* ordered CdS0.5Se0.5 [P-4m2], +4.5% biaxial strain in the (001) plane, other dimensions held: PBE0@PBE calculated energy band gap 2.08 eV
* SrAu2O4 [I41/a]: LDA calculated energy band gap 1.66 eV
* AsBiSTe2, ultrathin sheet, on the lattice of BiSbSTe2: GLLB-SC calculated energy band gap 1.43 eV
* GeO6Si2 [C2], +1.5% uniaxial strain along [010], other dimensions held: LDA calculated energy band gap 5.18 eV
* ordered Hf0.25Zr0.75O2 [Amm2]: PBE0@PBE calculated energy band gap 6.86 eV
* ErSi2 [P6/mmm], -1% uniaxial strain along [0001]: PBEsol calculated energy band gap 0.00 eV
* 4H-SeZn: PBE0@PBE calculated energy band gap 3.17 eV; vs experiment: SeZn (phase not stated): band gap 2.7 eV (300 K, direct; zincblende and wurtzite not distinguished)
* In7AlP7As [Pm], +1.5% biaxial strain in the (001) plane: PBEsol calculated energy band gap 0.51 eV
* Bi2MnNa2Zn [P-4m2]: PBE calculated energy band gap 0.00 eV
* AgO7Sb2Sc [I-4m2], at 2.5 GPa: r2SCAN+D3(BJ)-ATM (remark: doubtful: so small a gap may close between the k-points) calculated energy band gap 0.08 eV
* AlB2N3 [Cm]: rev-vdW-DF2 calculated energy band gap 2.10 eV
* FeMnPd9Pt [P3m1]: PBEsol calculated energy band gap 0.00 eV
* Al3Ga2N8Sc3 [Cm]: PBE calculated energy band gap 1.53 eV
* GaN3ScY [Imm2]: MS2 calculated energy band gap 1.22 eV
* BiSbSe3, ultrathin sheet, -2% uniaxial strain along a shortest lattice vector: HSE06@PBE calculated energy band gap 1.13 eV
* GeMgP2 [Pna21]: PBE0@PBE calculated energy band gap 2.76 eV; vs experiment: GeMgP2 (sphalerite, F-43m): band gap 2.0 eV
* NbMo2WSe8 [Pmm2]: LDA calculated energy band gap 0.00 eV
* BiSe [P63/mmc]: r²SCAN calculated energy band gap 0.00 eV
* AgCuAl2 [P-6m2], -1.5% biaxial strain in the (0001) plane: r²SCAN calculated energy band gap 0.00 eV
* Co6Ge3Si3Ti [P3m1], -3% biaxial strain in the (0001) plane: PBE calculated energy band gap 0.00 eV
* yavapaiite-type BaGeP2O8 [C2/m], -3% uniaxial strain along [100]: HSE06@PBE calculated energy band gap 6.44 eV
* ScAlO3 [R32]: GW (G₀W₀@PBE) calculated energy band gap 7.07 eV
* B1 CaTe, +2% uniaxial strain along [001]: HSE06@PBE calculated energy band gap 2.37 eV; vs experiment: unstrained CaTe (Fm-3m): optical gap 4.1 eV
* KLaNb2O6 [P4/mmm]: HSE06 calculated energy band gap 0.00 eV
* Ag3In2Sn2 [C2/m], +0.75% shear strain between [100] and [010]: r²SCAN calculated energy band gap 0.00 eV
* BiO4Sb [Cmmm], +1.6% uniaxial strain along [001]: HSE06@PBE calculated energy band gap 1.72 eV
* kesterite Cu2GeSe4Zn, -3% biaxial strain in the (100) plane: LDA calculated energy band gap 0.00 eV; vs experiment: unstrained Cu2GeSe4Zn (I-4): band gap 1.38 eV (powder, diffuse reflectance)
* HfGeO4 [Pc]: WC calculated energy band gap 3.55 eV
* HfSe4Sn [Cmmm]: RPBE+SOC calculated energy band gap 0.00 eV
* O3PbSn [Amm2], +1.5% biaxial strain in the (010) plane: HSE06 calculated energy band gap 2.12 eV; vs experiment: unstrained O3PbSn (Fd-3m): band gap 2.8 eV (powder, UV-vis diffuse reflectance)
* AlB3P4 [P-43m]: PBE calculated energy band gap 0.89 eV
* Ga3O7P [R3m], +3% biaxial strain in the (0001) plane, other dimensions held: HSE06@PBE calculated energy band gap 4.19 eV